MACE-MPA-0 (machine-learned potential) run on Na2NbO6Ta (P4/mmm, No. 123) (remark: without LO-TO splitting) finished: highest phonon wavenumber at q = 0 (without LO–TO splitting) = 883 1/cm
rVV10 run on 2H graphite (C), +3.38% shear strain between [1-100] and [11-20] (remark: without LO-TO splitting) finished: highest phonon wavenumber at q = 0 (without LO–TO splitting) = 1573 1/cm; vs experiment: unstrained C (graphite, P63/mmc): highest zone-centre phonon 1587 cm⁻¹ (single crystal, E1u mode, infrared-active)
PBEsol run on NiAs-type BaO (P63/mmc), -2.4% uniaxial strain along [1-100], other dimensions held (remark: doubtful) finished: conduction-band effective mass = 0.52 m_0; vs experiment: unstrained BaO (phase not stated): electron mass 0.59 m_e (600 K, Hall mobility)
r²SCAN run on Ba2NbO6Sc (P4/mmm, No. 123), -0.8% biaxial strain in the (001) plane finished: out-of-plane strain ε_⊥ for the (001) orientation = 0.511 %
WC run on greenockite (CdS) (remark: without LO-TO splitting) finished: highest phonon wavenumber at q = 0 (without LO–TO splitting) = 297 1/cm; vs experiment: CdS (F-43m): highest zone-centre phonon 246 cm⁻¹ (film, 4.1 nm, 100 K, in situ resonant Raman)
PBE run on Co2InSb (P-6m2, No. 187) finished: volume per atom = 17.5 Å^3/atom
HSE06@PBE run on BiCa3Cl3 (Pm-3m, No. 221) finished: calculated E_g^dir = 2.720 eV
PET-OMat-S (machine-learned potential) run on ordered InP0.25As0.75 (P-43m, No. 215) finished: volume per atom = 28.8 Å^3/atom
PET-OMAD-S (machine-learned potential) run on Al2GaN4Sc (P-42m, No. 111) finished: volume per atom = 11.6 Å^3/atom
PBEsol run on BaCaSn2O6 (Pm) (remark: doubtful) finished: reciprocal of the direction-averaged inverse hole effective mass = 1.120 m_0
GFN1-xTB (tight binding) run on CGeSi2 (Pmn2_1, No. 31), +1.2% shear strain between [001] and [010] finished: density of states N(E) averaged over approximately E_F ± 0.2 eV = 0.058 states/eV per atom, E(ε) − E(0) = 0.673 meV/atom, shear component of the stress tensor = 1.110 GPa
PBE+D3(BJ) run on MoSSe (P-6m2, No. 187), -2.25% biaxial strain in the (0001) plane finished: a-axis length = 3.137 Å, c = 12.49 Å, theoretical density = 6.457 g cm⁻³, average distance from each atom to its closest neighbor = 2.450 Å, min. S–1NN distance = 2.397 Å, longest center-to-vertex distance in the S coordination polyhedron = 2.397 Å
WC run on ordered Cd0.75Hg0.25Se (R-3m, No. 166) (remark: doubtful) finished: density of states N(E) averaged over approximately E_F ± 0.2 eV = 0.380 states/eV per atom
r²SCAN run on Cu2O3Sr (Cmmm, No. 65), -2.4% biaxial strain in the (010) plane finished: longest center-to-vertex distance in the Sr coordination polyhedron = 2.638 Å, out-of-plane strain ε_⊥ for the (010) orientation = 1.565 %
WC run on CoFe (Pm-3m, No. 221) finished: magnetic moment = 2.20 μB per atom; vs experiment: saturation moment per atom 2.5 μB (ordered CsCl type, 298 K, atomically ordered, approximate value)
PBEsol run on CoNi3Si8 (Cmmm), +1.5% uniaxial strain along [010] finished: density of states N(E) averaged over approximately E_F ± 0.4 eV = 0.204 states/eV per atom, E(ε) − E(0) = 1.283 meV/atom, uniaxial stress σ (positive in tension) = 1.956 GPa
PET-MAD-S 1.6 (machine-learned potential) run on ordered In0.75Ga0.25Te (I422, No. 97) finished: formation energy per atom = -0.33 eV per atom
PET-OMat-S (machine-learned potential) run on α-AlF3 (R-3c, No. 167) finished: volume per atom = 11.6 Å^3/atom; vs experiment: volume 10.92 Å³/atom (diffraction)
r2SCAN+D3(BJ) run on ordered MoS0.25Se1.75 (Pm, No. 6), +2% uniaxial strain along [100] finished: volume per atom = 20.4 Å^3/atom
PBEsol+D3(BJ) run on Mg2O3Zn (P-3m1, No. 164) finished: calculated band gap = 3.24 eV
PBEsol run on ordered ZnS0.2Te0.8 (R3m, No. 160), -1.2% biaxial strain in the (0001) plane finished: reciprocal of the direction-averaged inverse hole effective mass = 0.191 m_0, E(ε) − E(0) = 2.781 meV/atom, mean biaxial stress (tension positive) = -1.344 GPa
PBEsol run on AuFe6Sn4 (R-3m, No. 166) finished: magnetic moment = 1.15 μB per atom
r2SCAN+D3(BJ) run on MgCdPI (P3m1) finished: conduction-band effective mass = 0.12 m_0
PET-OMat-S (machine-learned potential) run on ordered W0.6Mo0.4 (Fmmm, No. 69), +1% biaxial strain in the (001) plane finished: E(ε) − E(0) = 4.668 meV/atom, mean biaxial stress (tension positive) = 4.532 GPa
LDA run on 2H-AuAlO2 (P63/mmc) finished: calculated E_g^dir = 1.573 eV
LDA run on MoSeTe (P-3m1, No. 164), +3% biaxial strain in the (0001) plane, other dimensions held finished: calculated E_g^dir = 1.036 eV
PBEsol run on BiO3Sc (R3c, No. 161), -1.5% biaxial strain in the (0001) plane finished: volume per atom = 13.2 Å^3/atom; vs experiment: unstrained BiO3Sc (C2): volume 13.73 Å³/atom (diffraction)
PBEsol run on CdMg2O6Zn3 (Cm, No. 8), +1% biaxial strain in the (001) plane, other dimensions held finished: E(ε) − E(0) = 1.474 meV/atom, mean biaxial stress (tension positive) = 2.639 GPa
PET-MAD-S 1.6 (machine-learned potential) run on InPdY (F-43m, No. 216) finished: bulk modulus B_0 = 76 GPa
PBEsol run on Ag (Fm-3m) (remark: doubtful) finished: bulk modulus B_0 = 119 GPa; vs experiment: bulk modulus 104 GPa (fcc)
PBE run on CdZnTe2 (P-4m2) finished: volume per atom = 33.2 Å^3/atom
HSE06 run on SSeZr, two-dimensional (2D) nanosheet (remark: doubtful) finished: electron affinity = 4.87 eV